r²SCAN+D3 run on pyrite-type PtSb2 (Pa-3) finished: rigidity modulus μ of the isotropic aggregate = 73.3 GPa, isotropic Young's modulus = 184 GPa, effective isotropic Poisson ratio = 0.253, C11 = 256 GPa, C12 = 57.8 GPa, C13 = 57.8 GPa [experiment: C11 = 260 GPa (pyrite, single crystal, 298 K, ultrasonic pulse-echo), C12 = 68 GPa (pyrite, single crystal, 298 K, ultrasonic pulse-echo)]
AM05 run on sinoite (disilicon dinitride oxide) finished: C33 = 309 GPa, C44 = 132 GPa, C66 = 73.7 GPa
vdW-DF-cx run on GdRh₂Si₂ (I4/mmm) finished: longitudinal sound velocity = 5.82 km s⁻¹, transverse sound velocity = 3.34 km s⁻¹, characteristic Debye temperature Θ = 435 K
DFT-PBE run on delafossite copper(I) gallium oxide (remark: the highest of several in any direction) finished: zone-center LO phonon frequency = 705 cm-1
r²SCAN0 run on CsCl-type caesium bromide (Pm3̄m) finished: electronic dielectric constant = 2.78 [experiment: electronic permittivity = 2.78 (square of refractive index)]
r²SCAN0 run on BaGa4Se7 (Pc) finished: calculated bandgap energy = 3.57 eV [experiment: band gap = 2.64 eV]
BEEF-vdW run on CoGa₃ (P4₂/mnm) finished: lattice constant a = 6.310 Å, c-axis length = 6.532 Å [experiment: a = 6.23, c = 6.431 Å (diffraction)]
vdW-DF3-opt2 run on BaPd(IO₃)₄ (P1) finished: mean atomic volume = 16.0 A^3/atom [experiment: volume = 16.60 Å³/atom (293 K, diffraction)]
AM05 run on K₂Ce(PO₄)₂ (I4₁/amd) finished: lattice constant a = 6.867 Å, c-axis length = 17.827 Å [experiment: a = 7.032, c = 16.68 Å (diffraction)]
PBE+D3 run on rock-salt KCl (Fm-3m) finished: longitudinal sound velocity = 4.01 km s⁻¹, transverse sound velocity = 2.24 km s⁻¹, characteristic Debye temperature Θ = 228 K [experiment: longitudinal speed of sound = 3.928 km/s (rock salt, single crystal, 297 K, Hill average of single-crystal elastic constants, resonance), transverse speed of sound = 2.18 km/s (sylvite), Debye temperature = 227 K (from elastic constants)]
AM05 run on TaNi₃ (P2₁/m) finished: lattice constant a = 4.480 Å, unit cell dimension b = 5.053 Å, c-axis length = 8.523 Å, lattice angle β = 100.83 ° [experiment: a = 4.532, b = 5.125, c = 8.632 Å (quoted cell, on the paper's own axes)]
LAK run on wurtzite-stannite CZSiS, at the r2SCAN geometry finished: calculated min. direct gap = 2.07 eV [experiment: smallest direct gap = 3.48 eV (wurtz-stannite, single crystal, E parallel to c, extrapolated to 0 K, piezoreflectance)]
r²SCAN+rVV10 run on L12 Cu₃Au finished: rigidity modulus μ of the isotropic aggregate = 55.4 GPa, isotropic Young's modulus = 150 GPa, effective isotropic Poisson ratio = 0.354, C11 = 213 GPa, C12 = 149 GPa, C13 = 149 GPa [experiment: C11 = 190.7 GPa (single crystal), C12 = 135 GPa (L1_2, single crystal, 298 K); Cu3Au (fcc, Fm-3m): Young's modulus = 114.74 GPa (polycrystal)]
DFT (LDA) run on tetraboron carbide (Cm) (remark: of the electrons alone, at long wavelengths) finished: refractive index (RI) = 2.65, birefringence Δn = 0.0354 [experiment: B4C (trigonal, R-3m): refractive index = 3.231 (at 589 nm)]
optB86b-vdW run on hexagonal magnesium diboride (remark: without LO-TO splitting) finished: maximum zone-center phonon frequency (no LO-TO splitting) = 682 cm-1
PBE0 run on zinc-blende copper monochloride (F4̄3m) finished: lattice constant a = 5.441 Å [experiment: a = 5.41 Å (cF8)]
revPBE run on matlockite-type SrClF (P4/nmm) finished: C33 = 50.2 GPa, C44 = 19.9 GPa, C66 = 21.6 GPa [experiment: C33 = 76.8 GPa (ultrasonic and Brillouin scattering), C44 = 28.7 GPa (ultrasonic and Brillouin scattering), C66 = 31.5 GPa (ultrasonic and Brillouin scattering)]
r²SCANh run on K3YF6 (P21/c) (remark: without LO-TO splitting) finished: maximum zone-center phonon frequency (no LO-TO splitting) = 468 cm-1
LAK run on C15 ZrV₂ (Fd3̄m) finished: mean atomic volume = 18.4 A^3/atom [experiment: volume = 17.01 Å³/atom (diffraction)]
optB88-vdW run on tetragonal potassium trifluorocuprate(II) (I4/mcm) finished: mean atomic volume = 13.4 A^3/atom [experiment: volume = 13.48 Å³/atom (diffraction)]
PBE+D3 run on KAg₂PS₄ (I4̄2m) finished: E_f = -0.51 eV per atom
LAK run on calcium diiodide (P3̄m1) finished: calculated bandgap energy = 4.06 eV [experiment: band gap = 6.0 eV]
DFT-PBE run on lithium fluoride finished: C33 = 108 GPa, C44 = 60.3 GPa, C66 = 60.3 GPa [experiment: C44 = 63.64 GPa (NaCl type, single crystal, 298 K, adiabatic)]
revPBE+D3 run on hcp elemental erbium finished: rigidity modulus μ of the isotropic aggregate = 31.9 GPa, isotropic Young's modulus = 77.5 GPa, effective isotropic Poisson ratio = 0.216, C11 = 87.9 GPa, C12 = 25.1 GPa, C13 = 22.2 GPa [experiment: shear modulus = 29.6 GPa (hcp), Young's modulus = 73.3 GPa (293 K), Poisson's ratio = 0.237 (hcp, 300 K), C11 = 86.34 GPa (hexagonal, single crystal, 298 K), C12 = 29.4 GPa (295 K, measured values compiled by Hearmon), C13 = 22.6 GPa (hexagonal, single crystal, 298 K)]
r²SCAN0 run on zirconium(III) chloride (P6₃/mcm) finished: lattice constant a = 6.596 Å, c-axis length = 6.085 Å [experiment: a = 6.383, c = 6.139 Å]
r²SCANh run on spinel tritin tetranitride, at the r2SCAN geometry finished: calculated bandgap energy = 1.57 eV [experiment: band gap = 1.55 eV (γ, spinel)]
DFT (LDA) run on Li₃NiCoMnO₆ (C2) finished: maximum phonon frequency at Γ with the non-analytical term correction = 626 cm-1
G0W0 from r²SCAN, plus r²SCAN's shift by spin-orbit coupling run on monoclinic gallium monotelluride (C2/m), after r2SCAN+rVV10 structural relaxation finished: calculated min. direct gap = 1.90 eV [experiment: band gap = 1.8 eV (layered, 0 K)]
DFT-HSE06 run on antifluorite rubidium(I) oxide (Fm3̄m) finished: calculated bandgap energy = 2.62 eV
vdW-DF2 run on Ag8SnSe6 (Pmn21) (remark: it relaxed far from the starting structure) finished: lattice constant a = 8.339 Å, unit cell dimension b = 8.237 Å, c-axis length = 11.857 Å [experiment: a = 11.07 Å (β', 298 K, on the paper's own axes)]
DFT-r2SCAN run on Mg₃Al₂Si₃O₁₂ (Ia3̄d) finished: compression modulus = 175 GPa [experiment: bulk modulus = 177 GPa (298 K, adiabatic)]
PET-OMat (a learned potential that was trained on PBE), at its own relaxed structure and not DFT's run on hexagonal rhenium diboride finished: mean atomic volume = 9.2 A^3/atom [experiment: volume = 9.08 Å³/atom (diffraction)]